Computed values

ZrMo2Se4Te2, neutral vacant molybdenum site (Va_{Mo}) (next to 3 Se and 3 Te) in a sheet, 27-atom supercell
functional: DFT-PBEsol
remark: doubtful
work function φ: 4.9 eV

PbSnSSe in No. 10, indium-for-lead substitution (In_{Pb}) (next to 4 S and 2 Se), on 1 of 8 sublattice sites
functional: optB88-vdW
remark: doubtful: it includes the strain energy of another functional's geometry
substitutional energy: 0.4 eV

PdPt3Ge2 in Pmc21, neutral Pt vacancy (site 1 of 3), 24-atom cell
functional: DFT-r2SCAN
mean radial displacement of the defect's first coordination shell (positive outward): -0.141 angstrom
max. displacement of host atoms: 0.324 angstrom

strontium metatantalate in No. 62, bromine-for-oxygen substitution (Br_{O}) (site 2 of 4), on 1 of 24 sublattice sites
functional: r²SCAN+D3(BJ)-ATM
cell spin magnetic moment: 0.906 Bohr magnetons
max. atomic spin moment m_s: 0.148 Bohr magnetons

MgWPd6 in No. 123, neutral vacant magnesium site (Va_{Mg}), relative to the pure elements, supercell of 32 atoms
functional: r²SCAN+D3(BJ)
remark: doubtful: it includes the strain energy of another functional's geometry
E_form: 3.2 eV

Pb4SnTe5 in No. 71
functional: DFT-r2SCAN
volume: 34 Å3/atom

Sc5Si3 in No. 193, barium-for-scandium substitution (Ba_{Sc}) (8-fold site), on 1 of 20 sublattice sites
functional: DFT (LDA)
remark: doubtful: it includes the strain energy of another functional's geometry
substitutional energy: 3.3 eV

CaPtAl3 in Fmm2
functional: PET-OMAD-S (machine-learned potential)
Hill shear modulus: 30.70 GPa
Hill Young's modulus E_H: 81.41 GPa
ν_H: 0.326
speed of sound (longitudinal, polycrystalline): 4.676 km s⁻¹
S-wave velocity of the polycrystalline material: 2.377 km s⁻¹
Θ_D (elastic): 295.6 K

magnesium heptaboride in No. 74, gallium-for-boron substitution (Ga_{B}) (site 5 of 5), on 1 of 56 sublattice sites
functional: HSEsol
remark: doubtful: the cell isn't fully relaxed
calculated widest DOS gap near the Fermi level E_F: 1.864 eV
calculated E_LUMO − E_HOMO: 1.864 eV
lab value: undoped MgB7 (Imma): band gap = 1.9 eV (single crystal, UV-vis spectroscopy)

HfMn5O6 in No. 174
functional: r²SCAN+rVV10
remark: not the ground state
heat of formation: -2.0 eV per atom

InGa3P2As2 in Cm, (010) surface, 4.0 Å film
functional: BLYP+D3
ionization potential (IP): 5.0 eV

La3Al2Tl2Sn2 in Cm
functional: DFT-r2SCAN
D_calc: 7.213 g/cc
average nearest-neighbor distance: 2.899 angstrom
unit cell dimension a: 12.24 angstrom
lattice parameter b: 4.623 angstrom
cell length c: 9.240 angstrom
angle β between the conventional lattice vectors a and c: 100.4 deg

Cd6S5Se in P-4m2, Zn substituting for Cd (site 1 of 3), 1 in 12
functional: M06-2X
calculated widest DOS gap near the Fermi level E_F: 4.237 eV
calculated E_LUMO − E_HOMO: 4.237 eV

Rh5Pt3 (110) surface in No. 123, d_slab = 9.6 Å
functional: vdW-DF3-opt1
remark: doubtful
DOS within ~0.2 eV of E_F: 1.770 states/eV per atom

MgCd4ZnTe6 in No. 156, antimony-for-tellurium substitution (Sb_{Te}) (site 5 of 6), 16.7% Sb doping
functional: DFT-HSE06
remark: doubtful: a missing or small moment may come from starting with too little spin, or none
cell spin magnetic moment: 0.000 Bohr magnetons
max. atomic spin moment m_s: 0.000 Bohr magnetons

SrRuCoAs2 in No. 119, neutral antisite ruthenium on the cobalt sublattice (Ru_{Co}), 25-atom supercell
functional: DFT-r2SCAN
DOS within ~0.4 eV of E_F: 0.398 states/eV per atom